rutile-type SiO2 | r²SCAN | second-order elastic constant C33 765.7 GPa | second-order elastic constant C44 256.4 GPa | polycrystalline Poisson's ratio ν (Hill average) 0.207 | v_L (polycrystal) 11.95 km/s | transverse elastic wave velocity in the polycrystal 7.267 km/s | elastic-constant Debye temperature T_D 1206 K; vs experiment: C33 762 GPa (single crystal, Brillouin scattering), C44 252 GPa (stishovite (rutile structure), 298 K), Poisson's ratio 0.204 (ultrasonic sound velocities), longitudinal speed of sound 11.92 km/s (stishovite, 300 K), transverse speed of sound 7.17 km/s (at room temperature, by ultrasonic measurement, on a sintered polycrystal), Debye temperature 1217 K (stishovite, 298 K, from elastic constants, from room-temperature elastic moduli)
La2YTaO7 in Cmmm, no. 65, at 7.5 GPa | PBEsol | volume per atom 13.7 Å³ per atom
CuPt-ordered GaP0.5As0.5 | PET-OMAD-S+D3(BJ) (machine-learned potential) | frequency of the lowest Γ-point optical mode (negative values denote imaginary frequencies) 59.14 cm^-1
Ag2FBr in P4/nmm | PBE+D3 (remark: without LO-TO splitting) | highest Γ-point phonon frequency 341 cm^-1
ScN in P6_3/mmc, no. 194, started as P-3m1 | MACE-MPA-0 (machine-learned potential) | modulus of rigidity (Hill average) 85.20 GPa | modulus of elasticity (Hill average) 220.9 GPa | energy relative to the rock-salt phase 278.9 meV/atom | polycrystalline Poisson's ratio ν (Hill average) 0.296 | v_L (polycrystal) 8.288 km/s | transverse elastic wave velocity in the polycrystal 4.457 km/s
Ga2SiO5 in Pnnm, no. 58, -0.5% biaxial strain in the (010) plane | PBE | longest O–neighbour distance in the first coordination sphere 1.907 Å | strain perpendicular to the (010) plane 0.417 %
CuIn2Sn2 in C2/c, no. 15, -4.5% uniaxial strain along [010], other dimensions held | PBEsol (remark: doubtful: the k-mesh, or the interpolation on it, may be too coarse) | density of states within about 0.2 eV of the Fermi energy 0.425 states/eV per atom
Mo4PtNi3 in P4/mmm, no. 123 | PET-OMat-S (machine-learned potential) | K_0 227 GPa
SrAl2HfO6 in Imm2, no. 44 | LDA (remark: doubtful) | orientationally averaged effective hole mass (harmonic average) 1.191 mₑ
Nb7Co6 in R-3m, +3% biaxial strain in the (0001) plane | PBE | volume per atom 14.8 Å³ per atom
Zn2AgAl in F-43m, no. 216 | PET-MAD-S 1.6 (machine-learned potential) (remark: doubtful: the cell is unstable against strain in DFT) | second-order elastic constant C11 56.77 GPa | second-order elastic constant C12 99.07 GPa | second-order elastic constant C44 18.60 GPa
Ag2In in P6_3/mmc, no. 194, at 2.5 GPa | PBE | volume per atom 19.1 Å³ per atom
MgGeN2 in P3m1, +1% biaxial strain in the (0001) plane | GLLB-SC | calculated E_g 1.15 eV; vs experiment: MgGeN2 (Pna21): band gap 4.28 eV (film, optical transmittance)
Ag3AsS3 in R3c, no. 161, +1.5% uniaxial strain along [0001] | PBEsol | volume per atom 20.5 Å³ per atom; vs experiment: unstrained Ag3AsS3 (R3c): volume 20.85 Å³/atom (63 K, diffraction)
ordered In0.5Ga0.5S in P6_3mc, no. 186, on the lattice of InGaSe2 | PET-OMAD-S+D3(BJ) (machine-learned potential) (remark: without LO-TO splitting) | highest Γ-point phonon frequency 301 cm^-1
ScTl3C3 in P63/mmc | PBE | frequency of the lowest Γ-point optical mode (negative values denote imaginary frequencies) -195.9 cm^-1
InNbP2I2 in P2/m, at 3 GPa | PBE+D3(BJ) | longest Nb–neighbour distance in the first coordination sphere 2.432 Å | relative change in volume ΔV/V_0 -6.938 %
ordered VTa0.5Nb0.5O4 in Imm2, no. 44, no spin | PBEsol | volume per atom 10.6 Å³ per atom
MnNiCo2 in P4mm | optB88-vdW | density of states within about 0.2 eV of the Fermi energy 1.445 states/eV per atom | degree of spin polarisation around E_F -4.99 % | largest single-site spin moment (m_max) 1.657 μB
ordered GaAs0.5Sb0.5 in R3m, no. 160 | r²SCAN | density of states within about 0.2 eV of the Fermi energy 0.018 states/eV per atom
AlBN2 in P3m1, no. 156 | PBEsol | orientationally averaged effective hole mass (harmonic average) 0.873 mₑ
Co3Au3Sn2 in R-3m, no. 166, on the lattice of Co3Cu3Sn2 | LDA | density of states within about 0.2 eV of the Fermi energy 0.850 states/eV per atom | largest single-site spin moment (m_max) 0.000 μB
ordered Ta0.5Nb0.5Te2 in P-6m2, no. 187, +2% biaxial strain in the (0001) plane | rev-vdW-DF2 | density of states within about 0.2 eV of the Fermi energy 1.003 states/eV per atom | direction-averaged in-plane stress σ_ip (positive for tension) 2.282 GPa
NbSnSe2Te2, sheet | PBEsol | density of states within about 0.2 eV of the Fermi energy 0.439 states/eV per atom
Cd3ZnS3Se in Pm, +0.75% uniaxial strain along [010] | PET-MAD-S 1.6 (machine-learned potential) | strain energy 0.232 meV/atom | uniaxial stress σ (positive in tension) 0.402 GPa
Fe3Co4Ni5 in Pmm2, no. 25, +5.4% shear strain between [001] and [010] | PBEsol | net magnetization 1.44 Bohr magnetons per atom
CdSnPCl in P3m1, no. 156 | optB88-vdW | density of states within about 0.2 eV of the Fermi energy 0.185 states/eV per atom
CaMg2Bi2 in P-3m1, no. 164, -4.5% uniaxial strain along [11-20] | GLLB-SC | calculated E_g 1.26 eV
monoclinic HfO2 in P2_1/c, no. 14, -0.5% biaxial strain in the (010) plane | PBEsol | calculated E_g^dir 4.155 eV; vs experiment: unstrained HfO2 (monoclinic, P21/c): smallest direct gap 5.61 eV (powder, 300 K, diffuse reflectance)
YSc2InN4 in R-3m, -1.2% uniaxial strain along [0001] | PBEsol | static dielectric constant κ 49.5
Ni2CoPtAl4 in P4/mmm, no. 123 | MACE-MPA-0 (machine-learned potential) | frequency of the lowest Γ-point optical mode (negative values denote imaginary frequencies) 66.26 cm^-1
hcp Rh in P6_3/mmc, no. 194 | PBEsol | density of states within about 0.2 eV of the Fermi energy 1.619 states/eV per atom | average v_F 3.898 10⁵ m/s